First-principles data

[PET-OMat-S (machine-learned potential)] IrCo2Ni8 [C2/m]: bulk elastic modulus = 201 GPa
[r2SCAN meta-GGA] NiAs-type BaO [P63/mmc], at 12 GPa: volume per atom = 18.2 Å3/atom
[r2SCAN meta-GGA] Sr₃NbN₃ [Cmcm, no. 63], in the Ca₃NbN₃ lattice: average electron effective mass = 0.72 mₑ
[GGA-PBEsol] Ni₇Pt₂ [P6̄2m, no. 189]: elastic tensor component C13 = 144.6 GPa, elastic tensor component C33 = 389.7 GPa, elastic tensor component C44 = 27.47 GPa, maximum site-projected spin moment = 0.787 Bohr magnetons, Poisson's ratio ν_H in the Hill approximation = 0.405, polycrystalline longitudinal elastic wave velocity v_l = 4.828 km/s
[r2SCAN meta-GGA] Ge₅Si₈C [R3m, no. 160], -1% biaxial strain parallel to (0001): volume per atom = 19.3 Å3/atom
[HSE06 hybrid DFT] Mg3ZnSeS2Te [C2]: energy relative to the Pmm2 ordering with 57% unlike pairs = -2.708 meV atom⁻¹
[GGA-PBEsol] SrCa3SiGe [Pmc21]: energy per atom referenced to the Pm atomic arrangement = 0.480 meV atom⁻¹
[GGA-PBEsol] GaAl3As4 [R3m], -2% biaxial strain in the (0001) plane: strain energy per atom = 9.527 meV atom⁻¹, direction-averaged in-plane stress σ_ip (positive for tension) = -3.381 GPa
[OFR2] WMn₂AlB₄ [Pmmm, no. 47], in the CrMn₂AlB₄ lattice: net magnetization = 0.24 μB/atom
[r2SCAN meta-GGA] Al2TiO5 [Pnnm]: average electron effective mass = 2.22 mₑ
[r2SCAN meta-GGA] InBP₂ [P3m1, no. 156], +1.5% biaxial strain parallel to (0001): strain component in the direction normal to (0001) = -0.449 %
[r2SCAN meta-GGA] Ti₅Co₃ [P4/mmm, no. 123], pressure: 3 GPa: net magnetization = 0.24 μB/atom
[MACE-MPA-0 (machine-learned potential)] PbBi₃Fe₃TiO₁₂ [R3, no. 146] (remark: without LO-TO splitting): highest Γ-point phonon frequency = 688 cm^-1
[DFT-LDA] Ta₃Si₅Ge [C2, no. 5]: formation energy per atom = -0.51 eV atom⁻¹
[GGA-PBEsol] beta-Lu₂Si₂O₇, pressure: 4.5 GPa: hole conductivity effective mass (directional harmonic mean) = 2.570 mₑ
[HSE06+D3] OsCl₄ [Cmmm, no. 65], +2% (001) biaxial strain, out-of-plane dimension fixed: maximum site-projected spin moment = 1.477 Bohr magnetons, strain energy per atom = 0.540 meV atom⁻¹, direction-averaged in-plane stress σ_ip (positive for tension) = 0.327 GPa
[MEAM (force field)] Mn₁₃Fe₃ [Amm2, no. 38], +2.4% (100) biaxial strain, out-of-plane dimension fixed: strain energy per atom = 12.31 meV atom⁻¹, direction-averaged in-plane stress σ_ip (positive for tension) = 6.260 GPa
[r2SCAN meta-GGA] InBPAs [R3m, no. 160]: density ρ = 5.160 g/cm3, average distance from each atom to its closest neighbor = 2.143 Å, lattice parameter along the a axis = 3.123 Å, unit-cell parameter c = 26.47 Å, average In-site bond length (4 nearest neighbors) = 3.007 Å
[r2SCAN meta-GGA] Na₂CrO₄ [R3̄, no. 148], +0.5% biaxial strain parallel to (0001): volume per atom = 15.0 Å3/atom [experiment: unstrained Na2CrO4 (Cmcm): volume 13.84 Å³/atom (diffraction)]
[TM] CrMoRu₆ [P6̄m2, no. 187]: calculated band-gap energy = 0.00 eV
[GGA-PBEsol] CaInGaTe₄ [I4̄, no. 82]: density ρ = 5.442 g/cm3, average distance from each atom to its closest neighbor = 2.734 Å, lattice parameter along the a axis = 7.265 Å, unit-cell parameter c = 8.500 Å, average Ca-site bond length (4 nearest neighbors) = 3.283 Å
[PBEsol+D3(BJ)] Mg₃Cu₄Sn [I4/mmm, no. 139]: D(E) averaged from about 0.2 eV below to about 0.2 eV above E_F = 0.258 states/eV per atom
[GGA-PBEsol] Au₇AgCuSn₃ [Imm2, no. 44]: formation energy per atom = -0.05 eV atom⁻¹
[optB86b-vdW] Y₂ZrC₃ [P3̄m1, no. 164] (remark: doubtful: it includes the strain energy of another functional's geometry): formation energy per atom = -0.41 eV atom⁻¹
[MN15] Ag₃BiGa₂Se₆ [I4̄, no. 82]: calculated band-gap energy = 2.88 eV
[GGA-PBEsol] Cu₂I₄BrCl [Pm, no. 6]: formation energy per atom = -0.37 eV atom⁻¹
[r2SCAN meta-GGA] rock-salt HgO [Fm3̄m, no. 225], I4/mmm starting geometry: R(589 nm) = 28.77 %, refractive index at 589 nm = 2.843, extinction coefficient κ (λ = 589 nm) = 1.094, refractive index at 193 nm = 1.382, extinction coefficient κ (λ = 193 nm) = 1.422 [experiment: HgO (phase not stated): refractive index 2.37 (at 589 nm, lower of two listed values)]
[GAM] AlIn3Br12 [C2], +2.4% biaxial strain in the (100) plane: calculated direct gap E_g,dir = 2.608 eV
[WC] Cd₄ZnO₅ [R3m, no. 160] (remark: doubtful: it includes the strain energy of another functional's geometry): formation energy per atom = -1.04 eV atom⁻¹
[SevenNet-l3i5+D3(BJ) (machine-learned potential)] LaYO₃ [R3̄, no. 148], ordered R3̄ structure with 61% unlike-atom pairs: volume per atom = 16.0 Å3/atom
[HSE06 hybrid DFT] MgS [P3m1, no. 156]: calculated band-gap energy = 4.52 eV
[PBEsol+DMFT] ZrVSe₄ [P2/m, no. 10]: max. long-lived d moment (PM state) = 1.122 Bohr magnetons, largest unscreened (instantaneous) d-shell local moment = 2.035 Bohr magnetons, quasiparticle mass enhancement = 1.939